HSEsol gives CHf<sub>6</sub>Ni<sub>2</sub>O [C2/m] a theoretical band gap of 0.00 eV.
r²SCAN gives Sr substituting for Ba (site 2 of 2) in Ba2NiP [R3m] (1 in 14) a substitution energy of -0.04 eV.
HSE06 gives v<sub>Si</sub><sup>×</sup> (next to 3 Ge and 1 Si) in Ge<sub>3</sub>Si<sub>5</sub> [I-42m] (supercell of 64 atoms) (remark: doubtful) a total spin magnetic moment of the cell of 2 μ_B.
HSE06 gives Sb<sub>S</sub> (site 2 of 2) in S<sub>3</sub>SeSn<sub>2</sub> [C2] (1 of 18 replaced) (remark: doubtful: it includes the strain energy of another functional's geometry) a substitution energy of 1.44 eV.
PET-OMat-S (machine-learned potential) predicts that Au<sub>2</sub>GaSn<sub>2</sub> [Cmc2<sub>1</sub>] has a VRH shear modulus G of 9.63 GPa, a VRH Young's modulus of 27.29 GPa, a Poisson's ratio ν<sub>H</sub> in the Hill approximation of 0.417, a polycrystalline longitudinal sound velocity of 2.692 km/s, a S-wave velocity of the polycrystalline material of 1.015 km/s and a Θ<sub>D</sub> (elastic) of 117.4 K.
PBEsol predicts that ZnMoO4 [P21/c] has a volume of 26.0 Å³/atom. When ZnMoO4 (P-1) is measured, the volume is 14.27 Å³/atom (diffraction).
r²SCAN predicts that C<sub>i</sub><sup>×</sup> in P<sub>2</sub>Pd<sub>2</sub>Zr [P-3m1] (supercell of 30 atoms) has a maximum host-atom displacement of 0.283 Å.
r²SCAN gives the AlBN<sub>2</sub> (100) surface [P-4m2] (4.2 Å thin film) an electron affinity (EA) of 3.87 eV.